First-principles data

Sr2TiPtO6 [I4/m] by r2SCAN0 -> theoretical bandgap 3.72 eV
TiAlRu2 [C2/m] by BLYP -> theoretical bandgap 0.00 eV
barium metaplumbate [C2/m] by WC -> theoretical bandgap 1.11 eV
L12 Pt3Ag [Pm-3m], biaxial ε∥ = +2.4%, (001) plane by HSE06 -> theoretical bandgap 0.00 eV
stannite-type Cu2CdGeTe4, fixed Cu2CdSnTe4 cell by PBEsol -> theoretical bandgap 0.00 eV
YAu4Ag2 [I4/mmm] by HSE06 -> theoretical bandgap 0.00 eV
PbPtO4 [Cmmm] by optB86b-vdW -> theoretical bandgap 0.00 eV
SrMg2Si2O7 [Imm2] by DD-RSH-CAM -> theoretical bandgap 7.83 eV
YSc2InN4 [I-4m2], -2.4% biaxial strain in (001), no Poisson relaxation by HSE06 -> theoretical bandgap 1.68 eV
gallium(III) sulfide [R-3c] by GW (G₀W₀@r2SCAN) -> theoretical bandgap 1.70 eV [experiment: Ga2S3 (α): optical gap 3.42 eV (77 K)]
LaIrAs [I41md], +2% biaxial strain in the (100) plane by HSE06 -> theoretical bandgap 0.00 eV [experiment: unstrained LaIrAs (I41md): band gap 0 eV (a metal, no gap)]
La4O4BrClI2 [I4mm] by LDA (VWN) -> theoretical bandgap 3.27 eV
Mg2HgZn3Se6 [P3m1], on the lattice of Mg2HgZn3S6 by N12-SX -> theoretical bandgap 1.86 eV
zinc silicon nitride [R-3m] by HSE06@PBE -> theoretical bandgap 3.64 eV
copper metasilicate [Pmma], -1.5% uniaxial deformation along [010] by PBEsol+SOC (remark: not the ground state) -> theoretical bandgap 0.28 eV [experiment: unstrained CuSiO3 (dehydrated dioptase, R-3): band gap 3.52 eV (powder, 300 K, UV-VIS reflectance)]
Pb3Sn3SeS5 [Cm] by PBE0 -> theoretical bandgap 1.26 eV
AgBSe2 [C2/c] by GW (G₀W₀@PBEsol) -> theoretical bandgap 2.06 eV
GdCo2Si2 [P4/mmm], fixed GdIr2Si2 cell by r²SCAN -> theoretical bandgap 0.00 eV
Hf2ZrTiO8 [Cmm2] by HSE06 -> theoretical bandgap 4.28 eV
VPbO2 [R-3m], +1% uniaxial strain along [11-20] by HSE06 -> theoretical bandgap 0.00 eV
BaCu2O2 [I41/amd], +4.5% shear strain between [001] and [100] by HSE06 -> theoretical bandgap 2.56 eV
anatase-type TaNO, biaxial ε∥ = +0.75%, (001) plane by HSE06 -> theoretical bandgap 2.54 eV [experiment: unstrained TaNO (P21/c): band gap 2.5 eV (approximate value)]
LiFeSn2O6 [R3] by mBJ (remark: not the ground state) -> theoretical bandgap 2.36 eV
GaAl4P2As3 [Imm2] by GW (G₀W₀@r2SCAN) -> theoretical bandgap 2.12 eV